formula  symmetry  expt.  functional  remark  result
Ca3Sn2N2  P2_1/m  -  HSE06  -  theoretical band-gap energy 0.00 eV
La8GeSb3Te4  R-3m  -  r2SCAN+rVV10  -  principal EFG component V_zz at the Ge site 0.83 ×10²¹ V/m²; η_Q(Ge) 0.00; Ge quadrupolar coupling constant C_Q (absolute value) 3.95 MHz; highest NQR transition frequency for Ge 0.658 MHz; principal EFG component V_zz at the Sb site 1.78 ×10²¹ V/m²; η_Q(Sb) 0.49
Ta5Sb  Cmmm  -  r2SCAN  elastically unstable  elastic tensor component C11 301 GPa; elastic tensor component C12 136 GPa; elastic tensor component C13 149 GPa; elastic tensor component C22 316 GPa; elastic tensor component C23 162 GPa; elastic tensor component C33 268 GPa
KLiSnF6  P-31c  -  r2SCAN  -  hole eff. mass (ab plane) 50 m_0
TlBiSnS3  P21/m  -  r2SCAN+rVV10  -  mean Bader charge on thallium atoms 0.61 e; mean Bader charge on bismuth atoms 1.34 e; mean Bader charge on tin atoms 1.04 e; mean Bader charge on sulfur atoms -1.00 e
Ba8CuSi16  Pm  -  r2SCAN  -  principal EFG component V_zz at the Cu site 10.4 ×10²¹ V/m²; η_Q(Cu) 0.45; Cu quadrupolar coupling constant C_Q (absolute value) 55.1 MHz; highest NQR transition frequency for Cu 28.4 MHz
SrCa2WO6  R3  -  r2SCAN  -  ∂E_g/∂p 13.1 meV/GPa; theoretical band-gap deformation potential dE_g/d ln V -1.42 eV; theoretical volume deformation potential of the minimum direct band gap -1.60 eV; bulk modulus B 108 GPa
BiCuHfS4  Imma  -  r2SCAN  -  S 3p PDOS per atom integrated over occupied states 4.7; band center ε_3p − E_VBM of occupied S states -3.32 eV
Bi5Cu2O12  C2/m  -  r2SCAN  -  bulk modulus K 134 GPa
ScRuRhIn  Pmmm  -  r2SCAN  -  principal EFG component V_zz at the Sc site -0.81 ×10²¹ V/m²; η_Q(Sc) 0.91; Sc quadrupolar coupling constant C_Q (absolute value) 4.32 MHz; highest NQR transition frequency for Sc 0.845 MHz; principal EFG component V_zz at the Ru site 3.69 ×10²¹ V/m²; η_Q(Ru) 0.49
MgNi4Al8  I4/mmm  -  r2SCAN  -  product of resistivity and electron mean free path along the least favourable axis 16.6 ×10⁻¹⁶ Ω m²
SrPd2In  Pmma  -  r2SCAN  -  plasma frequency 4.50 eV; root-mean-square Fermi velocity 6.70 ×10⁵ m/s; product of electrical resistivity ρ and carrier mean free path λ 17.2 ×10⁻¹⁶ Ω m²; minimum plasma frequency 4.11 eV; largest principal plasma frequency 4.71 eV; product of resistivity and electron mean free path along the most favourable axis 15.7 ×10⁻¹⁶ Ω m²
Y2Co2Al  Immm  -  r2SCAN  -  saturation magnetisation μ_0M_s 0.28 T; spin polarisation P(E_F) 19 %
ZrRh2Ir  P4/mmm  -  r2SCAN  -  elastic tensor component C11 372 GPa; elastic tensor component C12 203 GPa; elastic tensor component C13 178 GPa; elastic tensor component C33 383 GPa; elastic tensor component C44 169 GPa; elastic tensor component C66 177 GPa
BaSrMnZn2As2O2  I4mm  -  r2SCAN  -  slope of ln(magnetic moment) vs. ln(volume) 0.11; bulk modulus B 67.8 GPa
Cu3Te2  P-42_1m  -  r2SCAN  -  unscreened Drude ħω_p 2.83 eV; minimum unscreened ħω_p over polarizations 2.60 eV; lowest plasmon frequency 15.95 eV; solar absorptance of an opaque sample 63 %; visible light transmittance of a 10 nm film 62 %; bandwidth of hyperbolic dispersion 0.00 eV
Rb8AuI4Cl3  R-3m  -  r2SCAN+rVV10  -  Rb 4p PDOS per atom integrated over occupied states 6.0; band center ε_4p − E_VBM of occupied Rb states -9.66 eV; Au 5d PDOS per atom integrated over occupied states 10; band center ε_5d − E_VBM of occupied Au states -1.07 eV; I 5p PDOS per atom integrated over occupied states 5.7; band center ε_5p − E_VBM of occupied I states -0.72 eV
Cu2CoSiS4  I-42m  -  r2SCAN  -  S quadrupolar coupling constant C_Q (absolute value) 16.7 MHz; highest NQR transition frequency for S 8.45 MHz
Y2ScP3  I4/mmm  -  r2SCAN  -  intensity reflection coefficient at 450 nm 36 %; intensity reflection coefficient at 550 nm 38 %; intensity reflection coefficient at 633 nm 39 %; intensity reflection coefficient at 650 nm 39 %
Ca2SbAs2  P4/mbm  -  r2SCAN+rVV10  -  mean Bader charge on calcium atoms 1.41 e; mean Bader charge on antimony atoms -0.08 e; mean Bader charge on arsenic atoms -1.37 e
ReGa4  Im-3m  -  r2SCAN  -  ε_2^inter(0.5 eV) 19; ε_2^inter(0.75 eV) 16; ε_2^inter(1 eV) 6.4; ε_2^inter(1.25 eV) 4.2; ε_2^inter(1.5 eV) 1.3; ε_2^inter(2 eV) 0.44
ZrTa2Te6  C2/m  -  r2SCAN+rVV10  -  elastic tensor component C11 40.0 GPa; elastic tensor component C12 18.3 GPa; elastic tensor component C13 16.8 GPa; elastic tensor component C22 93.9 GPa; elastic tensor component C23 13.9 GPa; elastic tensor component C33 83.3 GPa
Cs3Bi2F9  P321  -  r2SCAN  -  F 2p PDOS per atom integrated over occupied states 5.7; band center ε_2p − E_VBM of occupied F states -2.89 eV
K2TiPoS2  Cmcm  -  r2SCAN+rVV10  -  E(VB) − E(VB−1) 0.41 eV
Nb6VMo  I4/mmm  -  r2SCAN  -  bandwidth of hyperbolic dispersion 0.00 eV; mean interband ε″ (800–2500 nm) 48
FeSi2  Cmce  hole mass 0.9 m_e (multi-band fit to Udono's measured conductivity)  r2SCAN  -  m*_h,a 0.35 m_0; hole effective mass along [010] 0.41 m_0; c-axis hole mass m_h,c 0.44 m_0
Y4NiTe  Pnma  -  r2SCAN  -  Te 5p PDOS per atom integrated over occupied states 4.4; normalized first moment of the occupied Te 5p projected density of states about E_F -4.31 eV
SrMgBi2  P4/nmm  -  r2SCAN+rVV10  -  N(E_F) 0.23 per eV per atom
Hf6RuAl2  P-62m  -  r2SCAN  -  Al quadrupolar coupling constant C_Q (absolute value) 11.3 MHz; highest NQR transition frequency for Al 3.40 MHz
SrMgNiF6  P-31c  -  r2SCAN+U  -  Ni 3d PDOS per atom integrated over occupied states 8.1; band center ε_3d − E_VBM of occupied Ni states -1.33 eV; F 2p PDOS per atom integrated over occupied states 5.8; band center ε_2p − E_VBM of occupied F states -2.63 eV
Tc2O5  C2/c  -  r2SCAN  -  d_NN(Tc–O) 1.83 Å
Sr2Ni4InSn3  P-4m2  -  r2SCAN  -  DOS(E_F) (with SOC) 0.64 per eV per atom